Q: What does r2SCAN, with independent particles give for the tungsten germanide W3Ge [Pm-3n, cubic]?
A: The film extinction coefficient at 193 nm is 2.67, the n (film, λ = 193 nm) is 1.99 and the thickness for OD 3 at 193 nm is 39 nm.

Q: What does PBE0 give for calcium metatantalate (CaTa2O6) [P-3, trigonal]?
A: The cell volume per atom is 13.4 Å³/atom.
Measurements on CaTa2O6 (Pnma) find a volume of 12.41 Å³/atom (diffraction).

Task: estimate the r2SCAN result for the magnesium boride Mg2B [P-3m1, trigonal].
Answer: G 45 GPa and E-modulus 112 GPa

Task: estimate the r2SCAN+rVV10 result for the (1 2 0) surface plane of titanium tantalum gallium antimonide Ti2Ta2Ga5Sb3 [P2, monoclinic].
Answer: surface energy 1.45 J/m2